{"formula": "NiNb2O6", "sg": "Cmmm", "xc": "PBEsol", "remark": "not the ground state", "largest atomic spin magnetic moment [Bohr magnetons]": 1.487}
{"formula": "Cr1 Pt4", "sg": "I4/m, No. 87", "xc": "r2SCAN", "remark": "not the ground state", "mean atomic volume [Å^3/atom]": 15.1}
{"formula": "As4 In4 S1 Zn1", "sg": "R3m, No. 160", "xc": "WC", "remark": "doubtful: it includes the strain energy of another functional's geometry", "ΔHf [eV atom⁻¹]": -0.28}
{"formula": "Ge3 Pb1 Si4 Y6", "sg": "P1, No. 1", "case": "-4.5% (001) biaxial strain", "xc": "HSE06", "density of electronic states g(E) within roughly 0.4 eV on either side of the Fermi level [states/eV per atom]": 0.313}
{"formula": "Li8 O16 S1 Se3", "sg": "P2, No. 3", "xc": "PBEsol", "CBM effective mass [mₑ]": 0.79}
{"formula": "C28H24N2O4S4", "sg": "P-1", "case": "at 0.5 GPa", "xc": "HSE06+D3(BJ)", "CBM effective mass [mₑ]": 2.03}
{"formula": "Sc4FeZn3", "sg": "P4/mmm", "xc": "PET-OMat-S (machine-learned potential)", "ΔHf [eV atom⁻¹]": -0.31}
{"formula": "Au3 Mg4 Sb1", "sg": "I4/mmm, No. 139", "xc": "PET-MAD-S 1.6 (machine-learned potential)", "remark": "doubtful: it relaxed to a cell whose proportions differ from the given one's by over 8%", "G_VRH [GPa]": 13.38, "E_VRH [GPa]": 37.60, "second-order elastic constant C11 [GPa]": 96.52, "second-order elastic constant C12 [GPa]": 37.50, "second-order elastic constant C13 [GPa]": 63.39, "second-order elastic constant C33 [GPa]": 75.01}
{"formula": "Bi2 O6 U1", "sg": "P-3m1, No. 164", "xc": "PBEsol", "static dielectric constant κ": 44.1}
{"formula": "Ba7 Cd2 Li2 O40 P12", "sg": "P-1, No. 2", "xc": "MACE-MPA-0 (machine-learned potential)", "remark": "without LO-TO splitting", "highest Γ-point phonon frequency [cm^-1]": 1166}
{"formula": "Al2 Co1 Cu1 Pt2 Ti2", "sg": "P-4m2, No. 115", "xc": "PBEsol", "remark": "not the ground state", "ΔHf [eV atom⁻¹]": -0.72}
{"formula": "C2 Ca1 F6 O6 S2", "sg": "R-3, No. 148", "case": "-1.2% (0001) biaxial strain", "xc": "rev-vdW-DF2", "CBM effective mass [mₑ]": 0.93}
{"formula": "ordered GaTe0.5Se0.5", "sg": "P-3m1, No. 164", "case": "8 GPa", "experiment": "GaTe0.5Se0.5 (alloy, monoclinic, C2/m): band gap 1.8 eV (nanostructure, photoluminescence)", "xc": "MS2", "calculated bandgap [eV]": 0.27}
{"formula": "ordered Ti0.75Hf0.25Mn", "sg": "Fmmm, No. 69", "xc": "SevenNet-0 (machine-learned potential)", "lowest optical phonon frequency at Γ (imaginary shown as negative) [cm^-1]": 65.91}
{"formula": "titanite-type CaGe2O5", "sg": "C2/c, No. 15", "case": "+1.2% (100) biaxial strain", "xc": "r2SCAN", "longest O bond length in the first coordination shell [Å]": 1.954, "strain perpendicular to the (100) plane [%]": -0.541}
{"formula": "B20 PdAl", "xc": "PBEsol", "incompressibility [GPa]": 167}
{"formula": "scheelite strontium tungsten oxide", "sg": "I41/a, No. 88", "case": "uniaxially strained by +1.5% along [110]", "xc": "optB88-vdW", "mean atomic volume [Å^3/atom]": 15.0}
{"formula": "Al1 Fe4 Hf3", "sg": "R-3m, No. 166", "xc": "r2SCAN", "mean atomic volume [Å^3/atom]": 14.2}
{"formula": "Cd1 Ga1 Mg1 Ti1", "sg": "Pmmm, No. 47", "case": "-0.5% (010) biaxial strain", "xc": "LAK", "density of electronic states g(E) within roughly 0.2 eV on either side of the Fermi level [states/eV per atom]": 0.438, "average vF [10⁵ m/s]": 4.603}
{"formula": "Al3 O14 Si2 Ta1 Zn3", "sg": "P321, No. 150", "xc": "MACE-MPA-0 (machine-learned potential)", "mean atomic volume [Å^3/atom]": 11.1}
{"formula": "zinc-blende cuprous chloride", "sg": "F-43m, No. 216", "experiment": "Poisson's ratio 0.396 (zincblende, Hill average from single-crystal stiffnesses, ultrasonic pulse), longitudinal speed of sound 3.512 km/s (zincblende, Hill average from single-crystal stiffnesses, ultrasonic pulse), transverse speed of sound 1.456 km/s (zincblende, Hill average from single-crystal stiffnesses, ultrasonic pulse), Debye temperature 240 K (sphalerite, 300 K)", "xc": "r2SCAN", "Poisson's ratio (Hill)": 0.419, "longitudinal sound velocity vl (polycrystalline) [km/s]": 4.047, "transverse sound velocity vt of the polycrystalline aggregate [km/s]": 1.508, "Debye temperature from elastic constants [K]": 190.2}
{"formula": "rhombohedral lanthanum aluminum oxide", "sg": "R-3c, No. 167", "experiment": "bulk modulus 190 GPa", "xc": "r2SCAN", "remark": "doubtful: the cell is unstable against strain in DFT", "incompressibility [GPa]": 202}
{"formula": "B4 Cu2 Mo1", "sg": "Immm, No. 71", "xc": "PBEsol", "density of electronic states g(E) within roughly 0.2 eV on either side of the Fermi level [states/eV per atom]": 0.562}
{"formula": "Ga5N2P2As", "sg": "Imm2", "case": "-2% uniaxial strain along [010]", "xc": "GW (G0W0@r2SCAN)", "calculated bandgap [eV]": 1.24}